ordered Sr$_{0.5}$Ca$_{0.5}$PbTe$_2$ (space group Imma), Imma chemical order, 46% hetero-pairs; HSE06; theoretical VBM–CBM gap 2.44 eV
Lu$_2$NBi (space group P4/nmm); r²SCAN; cell volume per atom 21.8 Å³ per atom
1T-titanium diselenide (space group P$\bar{3}$m1), at 4 GPa, starting from the P$\bar{3}$c1 structure; r2SCAN+D3(BJ); theoretical VBM–CBM gap 0.00 eV [experiment: TiSe2 (P-3m1) at ambient pressure: band gap = 0.07 eV]
PbMn$_2$S$_6$ (space group P$\bar{3}$1m); r2SCAN-L (remark: not the ground state); magnetic moment per atom 0.50 μB per atom
FeNb$_2$S$_6$ (space group Cm); MS0 (remark: doubtful); electron effective mass 0.51 m₀
C4H12F4O2Se2Sn2 (space group P-1), +1.2% uniaxial strain along [100]; r2SCAN+D3(BJ)-ATM (remark: doubtful); electron effective mass 2.04 m₀
ZrTaGaC (space group P-3m1), P-3m1 order with 17% unlike pairs; PBEsol (remark: doubtful); configurational energy relative to the ordered P$\bar{3}$m1 structure containing 0% unlike pairs -17.34 meV/atom
BaYCu2Ge2 (space group P-3m1); r²SCAN; cell volume per atom 22.2 Å³ per atom
Bi$_2$O$_2$Se (bismuth oxyselenide) (space group I4/mmm), ε_[100] = -2.4%, uniaxial; HSE06; unit-cell parameter c 12.31 Å; density 9.640 g/cc; average nearest-neighbor distance ⟨d$_{NN}$⟩ 2.485 Å; minimum first-shell distance around Se 3.268 Å; largest Se–ligand distance in the first coordination shell 3.914 Å; mean transverse normal strain 0.742 % [experiment: unstrained Bi2O2Se (tetragonal layered, I4/mmm): a = 3.88, c = 12.16 Å]
Co$_5$RuAl$_6$ (space group Cmmm), constrained to the Rh$_5$RuAl$_6$ lattice; PET-OMat-S (machine-learned potential); G$_{Hill}$ 75.98 GPa; isotropic Young's modulus in the Voigt–Reuss–Hill (VRH) scheme 184.8 GPa; Poisson's ratio ν$_H$ in the Hill approximation 0.216; longitudinal acoustic velocity (polycrystalline average) 6.054 km/s; polycrystalline transverse sound velocity 3.642 km/s; elastic-constant Debye temperature T$_D$ 504.0 K
CaZnCdSeO$_6$ (space group R3); MACE-MPA-0 (machine-learned potential) (remark: without LO-TO splitting); highest optical phonon frequency at Γ 662 1/cm
Cu₂ZnGeS₂Se₂ (space group P1, triclinic); r²SCAN; density 5.035 g/cc; average nearest-neighbor distance ⟨d$_{NN}$⟩ 2.309 Å; a-axis lattice constant 5.452 Å; cell parameter along the b axis 5.456 Å; unit-cell parameter c 6.617 Å; mean distance d$_{avg}$ of the 4 nearest atoms from the Ge site 2.333 Å
C$_{10}$H$_4$Cl$_4$N$_2$O$_2$ (space group C2/c), under 6 GPa; rVV10; cell volume per atom 10.7 Å³ per atom [experiment: C10H4Cl4N2O2 (C2/c) at ambient pressure: volume = 13.57 Å³/atom (173 K, diffraction)]
TiTa$_2$Mo (space group P4$_2$/mmc); EAM (force field); G$_{Hill}$ 66.06 GPa; isotropic Young's modulus in the Voigt–Reuss–Hill (VRH) scheme 176.1 GPa; highest Γ-point phonon frequency of the simulation cell 260.2 1/cm; relative energy E$_{rel}$ (reference: Fm$\bar{3}$m ordering) -2.914 meV/atom; Poisson's ratio ν$_H$ in the Hill approximation 0.333; longitudinal acoustic velocity (polycrystalline average) 4.656 km/s
ZrSnSe$_2$S$_2$ (space group P$\bar{4}$), +2.4% (110) biaxial strain, out-of-plane dimension fixed; PBEsol; electron effective mass 0.65 m₀
NiPtTe$_{10}$ (space group C2/m), +2% (001) biaxial strain; PBEsol; mean density of states in a window of roughly ±0.4 eV centred on E$_F$ 0.457 states/eV per atom; strain-induced change in total energy 5.600 meV/atom; mean in-plane stress σ$_∥$ (positive = tensile) 1.552 GPa
LiTmNiSn (space group F$\bar{4}$3m); MS0; cell volume per atom 16.7 Å³ per atom
Hf$_4$Mo$_3$ (space group R$\bar{3}$m), constrained to the Nb$_4$Mo$_3$ lattice; r2SCAN+SOC; theoretical VBM–CBM gap 0.00 eV
FeCo$_3$Pd (space group P$\bar{1}$), P$\bar{1}$ chemical order, 62% hetero-pairs; PBEsol; cell volume per atom 11.5 Å³ per atom
SrLi$_4$Ge$_3$ (space group P4/mmm); r2SCAN+D3(BJ); formation enthalpy -0.36 eV/atom
ordered W$_{0.5}$Mo$_{0.5}$S$_2$ (space group P$\bar{6}$m2), P$\bar{6}$m2 chemical order, 0% hetero-pairs; r2SCAN+D3(BJ); theoretical VBM–CBM gap 0.98 eV [experiment: W0.5Mo0.5S2 (alloy, P63/mmc): band gap = 1.4 eV (photoluminescence at ambient conditions)]
LaRuCoSi2 (space group I-4m2); PBEsol; bulk modulus B$_0$ 136 GPa
NdSBr (space group P4/nmm); PBEsol; cell volume per atom 23.6 Å³ per atom [experiment: NdSBr (P21/c): volume = 27.81 Å³/atom (diffraction)]
BaIr2Ga5 (space group Immm), on the lattice of BaNi2Ga5; PBEsol; mean density of states in a window of roughly ±0.2 eV centred on E$_F$ 0.421 states/eV per atom; G$_{Hill}$ 39.21 GPa; isotropic Young's modulus in the Voigt–Reuss–Hill (VRH) scheme 105.9 GPa; Poisson's ratio ν$_H$ in the Hill approximation 0.351; longitudinal acoustic velocity (polycrystalline average) 4.083 km/s; polycrystalline transverse sound velocity 1.958 km/s